Task: estimate the DFT-r2SCAN result for Pb3Cd5S7Te [Cm, no. 8].
Answer: onset of strong absorption (10 per μm) 2.519 eV, reflectance at 589 nm 26.55 %, refractive index at 589 nm 3.126, extinction coefficient at 589 nm 0.041, refractive index at 193 nm 1.685 and extinction coefficient at 193 nm 1.772

Q: What does LAK give for elemental nitrogen [Immm, no. 71]?
A: The onset of strong absorption (10 per μm) is 8.764 eV, the reflectance at 589 nm is 2.579 %, the refractive index at 589 nm is 1.383, the extinction coefficient at 589 nm is 0.000, the refractive index at 193 nm is 1.505 and the extinction coefficient at 193 nm is 0.000.
As measured, N2 (solid) has a refractive index of 1.22 (at 488 nm, 60 K).

Q: What does DD-r2SCANH give for BaAl2ZrO6 [R-3]?
A: The onset of strong absorption (10 per μm) is 7.766 eV, the reflectance at 589 nm is 6.689 %, the refractive index at 589 nm is 1.698, the extinction coefficient at 589 nm is 0.000, the refractive index at 193 nm is 1.914 and the extinction coefficient at 193 nm is 0.000.

Task: estimate the DD-RSH-CAM result for NbBaSbO6 [P312, no. 149].
Answer: onset of strong absorption (10 per μm) 6.655 eV, reflectance at 589 nm 8.513 %, refractive index at 589 nm 1.824, extinction coefficient at 589 nm 0.000, refractive index at 193 nm 2.338 and extinction coefficient at 193 nm 0.048

Task: estimate the DFT-PBEsol result for Ga3AlAu4Zr4 [P-43m, no. 215] (remark: doubtful: the k-mesh, or the interpolation on it, may be too coarse).
Answer: onset of strong absorption (10 per μm) 0.911 eV

Task: estimate the DFT-HSE06 result for dimagnesium tricarbide [Pnnm, no. 58] (at 6 gigapascals).
Answer: onset of strong absorption (10 per μm) 3.887 eV, reflectance at 589 nm 17.55 %, refractive index at 589 nm 2.442, extinction coefficient at 589 nm 0.000, refractive index at 193 nm 1.668 and extinction coefficient at 193 nm 1.602

Q: What does DFT-r2SCAN give for Ag3P11 [Cm, no. 8] ((100)-plane biaxial strain: -1%)?
A: The onset of strong absorption (10 per μm) is 1.954 eV, the reflectance at 589 nm is 37.82 %, the refractive index at 589 nm is 4.093, the extinction coefficient at 589 nm is 0.628, the refractive index at 193 nm is 1.854 and the extinction coefficient at 193 nm is 2.201.

Task: estimate the DFT-r2SCAN result for monoclinic CaGe2O5 (at 4 gigapascals).
Answer: onset of strong absorption (10 per μm) 5.238 eV, reflectance at 589 nm 9.665 %, refractive index at 589 nm 1.902, extinction coefficient at 589 nm 0.000, refractive index at 193 nm 2.193 and extinction coefficient at 193 nm 0.359

Q: What does RS-DDH give for CsYO2 [P63/mmc, no. 194]?
A: The onset of strong absorption (10 per μm) is 5.356 eV, the reflectance at 589 nm is 8.722 %, the refractive index at 589 nm is 1.838, the extinction coefficient at 589 nm is 0.000, the refractive index at 193 nm is 2.097 and the extinction coefficient at 193 nm is 0.266.

Q: What does B1WC give for Ga2AlN2P [Imm2] (+1% biaxial strain in the (010) plane)?
A: The onset of strong absorption (10 per μm) is 3.777 eV, the reflectance at 589 nm is 20.68 %, the refractive index at 589 nm is 2.667, the extinction coefficient at 589 nm is 0.022, the refractive index at 193 nm is 2.840 and the extinction coefficient at 193 nm is 1.845.

Task: estimate the DFT-PBEsol result for ZnGeP2 [Aem2].
Answer: onset of strong absorption (10 per μm) 1.797 eV, reflectance at 589 nm 41.97 %, refractive index at 589 nm 4.450, extinction coefficient at 589 nm 0.984, refractive index at 193 nm 1.334 and extinction coefficient at 193 nm 2.678
Experiment gives ZnGeP2 (chalcopyrite, I-42d) a refractive index of 3.1 (mid-infrared).

Task: estimate the DFT-HSE06 result for zinc metasilicate [Pnma, no. 62].
Answer: onset of strong absorption (10 per μm) 7.259 eV, reflectance at 589 nm 8.675 %, refractive index at 589 nm 1.835, extinction coefficient at 589 nm 0.000, refractive index at 193 nm 2.082 and extinction coefficient at 193 nm 0.007
Measurements on ZnSiO3 (amorphous) find a refractive index of 1.65 (at 589 nm).

Q: What does DFT-HSE06 give for Hf4ZrTiN4O6 [Cm] (at 4 GPa)?
A: The onset of strong absorption (10 per μm) is 3.835 eV, the reflectance at 589 nm is 16.07 %, the refractive index at 589 nm is 2.338, the extinction coefficient at 589 nm is 0.000, the refractive index at 193 nm is 2.578 and the extinction coefficient at 193 nm is 1.053.

Task: estimate the DFT-HSE06 result for Ga2SiSe [I-42d, no. 122] (+1.5% [100]/[001] shear strain).
Answer: onset of strong absorption (10 per μm) 2.529 eV, reflectance at 589 nm 33.46 %, refractive index at 589 nm 3.738, extinction coefficient at 589 nm 0.152, refractive index at 193 nm 1.790 and extinction coefficient at 193 nm 2.672

Q: What does rev-vdW-DF2 give for Hf4O4TeS3 [I4mm, no. 107]?
A: The onset of strong absorption (10 per μm) is 2.434 eV, the reflectance at 589 nm is 30.42 %, the refractive index at 589 nm is 3.449, the extinction coefficient at 589 nm is 0.183, the refractive index at 193 nm is 1.990 and the extinction coefficient at 193 nm is 1.808.

Task: estimate the GW (G0W0 from r2SCAN) result for TiZrBa2O6 [P4/mmm, no. 123].
Answer: onset of strong absorption (10 per μm) 4.535 eV, reflectance at 589 nm 14.01 %, refractive index at 589 nm 2.196, extinction coefficient at 589 nm 0.000, refractive index at 193 nm 2.081 and extinction coefficient at 193 nm 0.616

Q: What does DFT-HSE06 give for HfGa2O5 [Cmcm, no. 63]?
A: The onset of strong absorption (10 per μm) is 6.271 eV, the reflectance at 589 nm is 9.339 %, the refractive index at 589 nm is 1.880, the extinction coefficient at 589 nm is 0.000, the refractive index at 193 nm is 2.350 and the extinction coefficient at 193 nm is 0.184.

Q: What does TM give for AgSbO2 [Pma2]?
A: The onset of strong absorption (10 per μm) is 2.292 eV, the reflectance at 589 nm is 27.19 %, the refractive index at 589 nm is 3.148, the extinction coefficient at 589 nm is 0.297, the refractive index at 193 nm is 1.839 and the extinction coefficient at 193 nm is 1.301.

Q: What does DFT-PBEsol give for Mg2PbSnSe2Te2 [P3m1, no. 156] ((0001)-plane biaxial strain: -2%)?
A: The onset of strong absorption (10 per μm) is 1.991 eV, the reflectance at 589 nm is 39.43 %, the refractive index at 589 nm is 4.265, the extinction coefficient at 589 nm is 0.667, the refractive index at 193 nm is 1.358 and the extinction coefficient at 193 nm is 1.971.

Q: What does DFT-PBEsol give for defect chalcopyrite manganese selenogallate?
A: The onset of strong absorption (10 per μm) is 2.231 eV, the reflectance at 589 nm is 32.83 %, the refractive index at 589 nm is 3.665, the extinction coefficient at 589 nm is 0.252, the refractive index at 193 nm is 1.863 and the extinction coefficient at 193 nm is 1.998.

Task: estimate the SOGGA result for thortveitite-type magnesium diarsenate.
Answer: onset of strong absorption (10 per μm) 4.747 eV, reflectance at 589 nm 9.354 %, refractive index at 589 nm 1.881, extinction coefficient at 589 nm 0.000, refractive index at 193 nm 1.959 and extinction coefficient at 193 nm 0.506

Q: What does GW (G0W0 from r2SCAN) give for In2F3 [C2/m, no. 12]?
A: The onset of strong absorption (10 per μm) is 3.741 eV, the reflectance at 589 nm is 11.21 %, the refractive index at 589 nm is 2.006, the extinction coefficient at 589 nm is 0.000, the refractive index at 193 nm is 1.413 and the extinction coefficient at 193 nm is 1.444.

Q: What does DFT-HSE06 give for CaSbO3 [R-3, no. 148] (in the unit cell of CaBiO3)?
A: The onset of strong absorption (10 per μm) is 2.893 eV, the reflectance at 589 nm is 16.93 %, the refractive index at 589 nm is 2.398, the extinction coefficient at 589 nm is 0.000, the refractive index at 193 nm is 2.144 and the extinction coefficient at 193 nm is 1.044.

Task: estimate the DFT-HSE06 result for AlKSe2 [I4/mcm, no. 140] ((001)-plane biaxial strain: -2.4%).
Answer: onset of strong absorption (10 per μm) 4.696 eV, reflectance at 589 nm 14.55 %, refractive index at 589 nm 2.233, extinction coefficient at 589 nm 0.000, refractive index at 193 nm 2.553 and extinction coefficient at 193 nm 1.538

Task: estimate the HSE06+D3 result for 4H-SnS2 [P63mc] (-2% uniaxial strain along [11-20]).
Answer: onset of strong absorption (10 per μm) 3.792 eV, reflectance at 589 nm 20.36 %, refractive index at 589 nm 2.645, extinction coefficient at 589 nm 0.000, refractive index at 193 nm 2.867 and extinction coefficient at 193 nm 1.846
Experiment gives unstrained SnS2 (P-3m1) a refractive index of 2.85 (in the basal plane).

Task: estimate the DFT-HSE06 result for PtS2O8 [C2/m, no. 12].
Answer: onset of strong absorption (10 per μm) 4.030 eV, reflectance at 589 nm 11.15 %, refractive index at 589 nm 2.002, extinction coefficient at 589 nm 0.000, refractive index at 193 nm 1.431 and extinction coefficient at 193 nm 0.493

Q: What does DFT-r2SCAN give for CdZnSi2O6 [P3m1]?
A: The onset of strong absorption (10 per μm) is 3.411 eV, the reflectance at 589 nm is 12.67 %, the refractive index at 589 nm is 2.103, the extinction coefficient at 589 nm is 0.067, the refractive index at 193 nm is 1.957 and the extinction coefficient at 193 nm is 0.474.

Task: estimate the DFT-r2SCAN result for CdNa2Br4 [Cmmm, no. 65].
Answer: onset of strong absorption (10 per μm) 4.673 eV, reflectance at 589 nm 8.974 %, refractive index at 589 nm 1.855, extinction coefficient at 589 nm 0.000, refractive index at 193 nm 2.344 and extinction coefficient at 193 nm 0.451

Q: What does GW (G0W0 from HSE06) give for BaPb2Te3 [P-3m1] (+1% biaxial strain in the (0001) plane, other dimensions held)?
A: The onset of strong absorption (10 per μm) is 2.476 eV, the reflectance at 589 nm is 37.16 %, the refractive index at 589 nm is 4.122, the extinction coefficient at 589 nm is 0.041, the refractive index at 193 nm is 0.846 and the extinction coefficient at 193 nm is 1.288.

Task: estimate the SCAN0 result for K2CAs2 [I4/mmm, no. 139].
Answer: onset of strong absorption (10 per μm) 2.938 eV, reflectance at 589 nm 15.13 %, refractive index at 589 nm 2.273, extinction coefficient at 589 nm 0.000, refractive index at 193 nm 1.537 and extinction coefficient at 193 nm 0.567

Q: What does DFT-HSE06 give for TiGeO4 [C2/m] (C2/m order with 25% unlike pairs)?
A: The onset of strong absorption (10 per μm) is 4.896 eV, the reflectance at 589 nm is 12.95 %, the refractive index at 589 nm is 2.124, the extinction coefficient at 589 nm is 0.000, the refractive index at 193 nm is 2.185 and the extinction coefficient at 193 nm is 1.074.

Task: estimate the DFT-PBEsol result for cubic silver(I) phosphate ((001)-plane biaxial strain: +2.25%).
Answer: onset of strong absorption (10 per μm) 3.347 eV, reflectance at 589 nm 15.50 %, refractive index at 589 nm 2.277, extinction coefficient at 589 nm 0.199, refractive index at 193 nm 1.814 and extinction coefficient at 193 nm 0.931
In the lab, unstrained Ag3PO4 (P-43n) shows a refractive index of 1.975 (powder, at 589 nm, grain immersion in index oils).